[PET-OMat-S (machine-learned potential)] Ru2GeSi (Pmn21): lowest zone-center optical phonon frequency (negative if imaginary) = 110.7 1/cm
[GGA-PBE] GaNaK2P2 (Ibam), +3% axial strain along [010] at fixed cross-section (remark: doubtful): mh* (harmonic average over directions) = 0.484 m_0
[PBE+D3(BJ)] Ga8P5As3 (Pm): average volume per atom = 21.6 Å^3/atom
[GGA-PBE] GeBi2Te4, sheet: electron affinity = 4.24 eV
[LDA] Sr2NaSiI (P4mm) (remark: doubtful: it includes the strain energy of another functional's geometry): formation enthalpy = -0.62 eV per atom
[PBE+D3(BJ)] PtHfS4 (P2/m) (remark: doubtful): average high-frequency dielectric constant = 12.47, long-wavelength refractive index n∞ averaged over polarisation directions = 3.532
[GGA-PBE] MnWO4 (P2/c), no spin (remark: doubtful: it includes the strain energy of another functional's geometry): energy relative to the FM-initialized state = 1766 meV per Mn atom
[PET-OMat-S (machine-learned potential)] KBiTi2O6 (P4/mmm), at 5 GPa: average volume per atom = 11.8 Å^3/atom
[EAM (force field)] TaCuAgPt (Pmmm): lowest zone-center optical phonon frequency (negative if imaginary) = 28.96 1/cm
[GGA-PBEsol] Zn6S3Se2Te (P4/mmm) (remark: doubtful): near-Fermi-level density of states (DOS, window half-width ≈ 0.4 eV) = 0.189 states/eV per atom
[HSE] zirconium tetraiodide (P2/c), under uniaxial strain of +1.2% in the [100] direction: computed minimum direct band gap = 2.603 eV
[r2SCAN0] rutile iron(II) fluoride, under uniaxial strain of +1% in the [001] direction: computed minimum direct band gap = 4.853 eV, largest local magnetic moment (spin contribution) = 3.762 Bohr magnetons [experiment: unstrained FeF2 (rutile, P42/mnm): ordered moment 3.93 μB (single crystal, for Fe, high-energy nonresonant magnetic x-ray diffraction)]